{"formula": "δ′-Ti₂N", "sg": "I4₁/amd, #141", "xc": "r2SCAN", "cell volume per atom [Å3/atom]": 12.6, "experiment": "volume 12.58 Å³/atom (diffraction)"}
{"formula": "Au7CdAl2", "sg": "I4/mmm", "case": "(112) surface", "xc": "r2SCAN", "work function φ [eV]": 4.63}